How well do first-principles methods describe C6H9FO4 (P212121)?

Volume. Calculations give 8.46 Å³/atom with r²SCAN+rVV10, 8.599 Å³/atom with r²SCAN+D3(BJ), 8.635 Å³/atom with PET-MAD-S 1.6+D3(BJ) (machine-learned potential), 8.62 Å³/atom with rVV10 and 8.982 Å³/atom with HSE06+D3(BJ). Experiment gives 8.98 Å³/atom (150 K, diffraction).